Measurements on SiO2 (P42/mnm) find an optical gap of 8.75 eV (single crystal, 290 K, optical absorption threshold). With PBEsol, we obtain for stishovite (SiO2) in No. 136 a calculated energy band gap of 5.32 eV. Calculations on KICl2 in No. 166 with GW (G0W0@PBE) yield a calculated E_g (direct) of 4.593 eV. Calculations on HfZr3N4 in P4/mmm with PBEsol yield a cell volume per atom of 11.7 Å3/atom. Measurements on AlSb (F-43m) find a bulk modulus of 58.17 GPa. With PBEsol, we obtain for B3 AlSb a bulk modulus K of 54 GPa. Experimentally, unstrained SrS (Fm-3m) has a volume of 27.27 Å³/atom (diffraction). With optB86b-vdW, we obtain for rocksalt SrS in No. 225 (ε_[001] = -0.5%, uniaxial) a cell volume per atom of 27.0 Å3/atom. With PBEsol, we obtain for cubic KTaO3 (pressure: 2 GPa) (remark: doubtful) a frequency of the lowest Γ-point optical mode (negative values denote imaginary frequencies) of 98.79 1/cm. Calculations on BeZnS2 in No. 156 (ε_[0001] = +3%, uniaxial) with LDA (VWN) (remark: doubtful) yield an average electron effective mass of 0.24 m₀. Calculations on AuCu3-type YIn3 in No. 221 (pressure: 4 GPa) with PBEsol (remark: doubtful) yield a mean Fermi velocity ⟨v_F⟩ of 6.906 10⁵ m/s. With PBE, we obtain for WVC2 in No. 115 a cell volume per atom of 12.3 Å3/atom. Calculations on hcp Mg (+4.5% (10-10) biaxial strain, out-of-plane dimension fixed) with PBE+rVV10L yield a frequency of the lowest Γ-point optical mode (negative values denote imaginary frequencies) of 105.2 1/cm. Measurements on CaO (Fm-3m) find a band gap of 7.0 eV. With LDA, we obtain for rock-salt CaO in Fm-3m a calculated energy band gap of 3.47 eV. With PET-OMAD-S (machine-learned potential), we obtain for ordered Cd0.5Zn0.5O in No. 115 a modulus of rigidity (Hill average) of 24.37 GPa, a Young's modulus (Voigt–Reuss–Hill average) of 68.53 GPa, an elastic stiffness c11 of 166.7 GPa, an elastic stiffness c12 of 80.64 GPa, an elastic stiffness c13 of 115.0 GPa and an elastic stiffness c33 of 144.0 GPa.